{"compound": "wurtzite zinc(II) sulfide", "space_group": "P6_3mc, hexagonal", "system": "(0001) in-plane biaxial strain of +1%", "method": "PET-MAD-S 1.6 (machine-learned potential)", "remark": "without LO-TO splitting", "highest-frequency Γ mode without LO–TO splitting [cm⁻¹]": 332, "experiment": "unstrained ZnS (F-43m): highest zone-centre phonon 277.5 cm⁻¹ (16 K, Raman scattering)"}
{"compound": "cubic perovskite RbBiO3", "space_group": "Pm-3m, cubic", "system": "at the lattice parameters of CsBiO3", "method": "BLYP", "remark": "without LO-TO splitting", "highest-frequency Γ mode without LO–TO splitting [cm⁻¹]": 300}